Simulation summary

Task: estimate the r2SCAN+rVV10 result for NiN2Se2 [#12].
Answer: effective mass of electrons 0.79 m0

Task: estimate the HSE06 result for HfO2 [Pca21].
Answer: calculated smallest direct gap 6.33 eV, calculated energy gap including spin-orbit interaction 6.05 eV and calculated lowest direct bandgap including spin-orbit interaction 6.32 eV
Experiment gives HfO2 (amorphous) a band gap of 5.7 eV (electron energy loss spectroscopy). Experiment gives HfO2 (monoclinic, P21/c) a smallest direct gap of 5.61 eV (powder, 300 K, diffuse reflectance).

Q: What does r2SCAN give for C15 HfCo2?
A: The density of states at the Fermi energy is 0.43 per eV per atom.

Q: What does r2SCAN shifted to the HSE06 gap give for lanthanum zinc pentaborate (LaZnB5O10) [#14]?
A: The direct optical absorption onset E_onset at 1 μm⁻¹ is 7.30 eV, the calculated absorption edge offset above E_g is 0.12 eV, the direct optical absorption onset E_onset at 10 μm⁻¹ is 7.62 eV, the 589 nm absorption coefficient due to k-conserving transitions is 0.00 per μm and the maximum theoretical PV efficiency for a 0.5-micrometer-thick absorber (direct absorption only) is 0.0 %.

Q: What does HSE06 give for Tl2LaPuS4 [#10]?
A: The calculated bandgap is 2.5 eV.

Task: estimate the HSE06 result for Ba2NpO3N [#71].
Answer: calculated bandgap 2.6 eV

Task: estimate the r2SCAN + SOC result for cesium calcium phosphate (CsCaPO4) [#11].
Answer: valence-band spin splitting 0.00 meV, spin-splitting coefficient α_VB 0.00 eV Å, spin splitting of the conduction band 0.00 meV and linear spin-splitting coefficient of the conduction band 0.00 eV Å

Task: estimate the r2SCAN result for SrNi4C2 [#65].
Answer: elastic modulus c11 258 GPa, elastic modulus c12 87.6 GPa, elastic modulus c13 4.9 GPa, elastic modulus c22 193 GPa, elastic modulus c23 91.3 GPa and elastic modulus c33 233 GPa

Task: estimate the r2SCAN result for ScRh3Zn2 [#164].
Answer: mean Bader effective charge Q_B of Sc 1.58 e, mean Bader effective charge Q_B of Rh -0.76 e and mean Bader effective charge Q_B of Zn 0.35 e

Q: What does r2SCAN+rVV10 give for Ba4RhCuZn2 [#187] (remark: metallic, and in good metals electrons carry most of the heat)?
A: The K/μ is 3.39, the longitudinal elastic wave velocity (v_l) is 2.33 km s⁻¹, the S-wave velocity V_S is 1.07 km s⁻¹, the average sound velocity is 1.21 km s⁻¹, the Debye temperature is 108 K and the minimum phonon thermal conductivity is 0.23 W/(m K).

Task: estimate the r2SCAN result for MgCrB4 [#191].
Answer: average Bader volume of Mg 4.9 Å3, average Bader volume of Cr 8.5 Å3 and average Bader volume of B 9.7 Å3

Task: estimate the r2SCAN + SOC result for CdHf(BO3)2 [#148].
Answer: valence-band spin splitting 0.00 meV, spin-splitting coefficient α_VB 0.00 eV Å, spin splitting of the conduction band 0.00 meV and linear spin-splitting coefficient of the conduction band 0.00 eV Å

Q: What does r2SCAN give for NiAgBi2 [#164]?
A: The unscreened Drude plasma energy is 5.37 eV, the unscreened plasma energy (minimum over polarisation directions) is 3.90 eV, the position of the lowest plasmon resonance is 14.17 eV, the quasi-static Q_LSPR (−ε_1/ε_2) at 633 nm is 0.36, the solar energy absorption of an opaque layer is 34 % and the light transmittance τ_v of a 10 nm layer is 20 %.

Q: What does r2SCAN+rVV10 give for PdBiSb [#216]?
A: The N(E_F) including spin-orbit coupling is 0.27 per eV per atom.

Q: What does r2SCAN give for ordered Ba0.5Sr0.5Mg3 [#38]?
A: The imaginary part of the interband dielectric function at 0.5 eV is 93, the imaginary part of the interband dielectric function at 0.75 eV is 51, the imaginary part of the interband dielectric function at 1 eV is 37, the imaginary part of the interband dielectric function at 1.25 eV is 26, the imaginary part of the interband dielectric function at 1.5 eV is 17 and the imaginary part of the interband dielectric function at 2 eV is 6.8.

Task: estimate the r2SCAN+U+rVV10 result for NiSbO2Cl [#11].
Answer: magnitude of the Sb quadrupole coupling constant 414 MHz, highest-frequency Sb NQR line 122 MHz, EFG tensor eigenvalue V_zz for Cl 10.9 ×10²¹ V/m², (V_xx − V_yy)/V_zz at the Cl site 0.13, magnitude of the Cl quadrupole coupling constant 21.5 MHz and highest-frequency Cl NQR line 10.8 MHz

Q: What does r2SCAN+rVV10 give for Tl3OCl [P63/mmc]?
A: The G is 8.0 GPa, the elastic modulus (E) is 22.0 GPa, the Poisson ratio (ν) is 0.38, the density is 8.68 g/cm³, the bulk modulus (K) is 30.7 GPa and the universal anisotropic index is 2.1.

Task: estimate the r2SCAN+rVV10 result for Rb4AuCl3 [Cmmm].
Answer: E_form -1.7 eV atom⁻¹

Q: What does r2SCAN give for Sc3Ga4Ge2 [#189]?
A: The magnitude of the Ge quadrupole coupling constant is 41.3 MHz and the highest-frequency Ge NQR line is 6.89 MHz.

Q: What does r2SCAN+rVV10 give for C3H6N8 [#2]?
A: The hull distance is 246 meV per atom, the crystal binding energy relative to isolated atoms is 4.41 eV atom⁻¹ and the density is 1.83 g/cm³.

Q: What does r2SCAN+rVV10 give for VMo2Te6 [#12]?
A: The Mo–Te nearest-neighbor distance is 2.68 Å and the V–Te nearest-neighbor distance is 2.71 Å.

Task: estimate the r2SCAN result for HfZr14Nb [#38].
Answer: density of states at the Fermi energy 1.01 per eV per atom

Task: estimate the r2SCAN result for Hf3NiRh2Ga2Al [#38].
Answer: number of electrons in occupied 5d states per Hf atom 2.9, occupied Hf 5d band center relative to the Fermi level -2.68 eV, number of electrons in occupied 3d states per Ni atom 8.9, occupied Ni 3d band center relative to the Fermi level -2.13 eV, number of electrons in occupied 4d states per Rh atom 8.3 and occupied Rh 4d band center relative to the Fermi level -3.15 eV

Q: What does r2SCAN give for Sr2In7Ge [#115]?
A: The small-sphere absorption in water over the 400–700 nm range is 11 μm²/μm³ and the small-sphere absorption in water over the 700–1350 nm range is 4.3 μm²/μm³.

Task: estimate the r2SCAN result for MgPd5Ga2 [I4/mmm].
Answer: EFG tensor eigenvalue V_zz for Mg -1.03 ×10²¹ V/m², (V_xx − V_yy)/V_zz at the Mg site 0.00, magnitude of the Mg quadrupole coupling constant 4.95 MHz, highest-frequency Mg NQR line 1.48 MHz, EFG tensor eigenvalue V_zz for Ga -0.14 ×10²¹ V/m² and (V_xx − V_yy)/V_zz at the Ga site 0.28

Q: What does r2SCAN give for HfTiBiP [#164]?
A: The N(E_F) including spin-orbit coupling is 0.28 per eV per atom.

Q: What does HSE06 give for AgMoCl6 [#148]?
A: The maximum absolute site-projected moment within Mo spheres is 0.74 μ_B.

Q: What does r2SCAN give for TbAsSe [#62]?
A: The small-sphere absorption in water over the 400–700 nm range is 13 μm²/μm³ and the small-sphere absorption in water over the 700–1350 nm range is 3.3 μm²/μm³.

Task: estimate the r2SCAN result for Ti2Nb3Sn2 [C2/m].
Answer: wavelength of the reflectance dip 410 nm and R at the reflectance dip 48 %

Task: estimate the r2SCAN result for BaPtGa3 [#63].
Answer: number of electrons in occupied 4p states per Ga atom 2.2 and occupied Ga 4p band center relative to the Fermi level -3.00 eV

Task: estimate the r2SCAN result for Yb2Tl [#62].
Answer: mean Bader effective charge Q_B of Yb 1.11 e and mean Bader effective charge Q_B of Tl -2.22 e

Q: What does r2SCAN give for Rh4Si3Sb [Pm]?
A: The unscreened Drude plasma energy is 3.44 eV, the unscreened plasma energy (minimum over polarisation directions) is 1.67 eV, the position of the lowest plasmon resonance is 20.01 eV, the solar energy absorption of an opaque layer is 53 %, the light transmittance τ_v of a 10 nm layer is 21 % and the width of the photon-energy range with hyperbolic dispersion is 0.46 eV.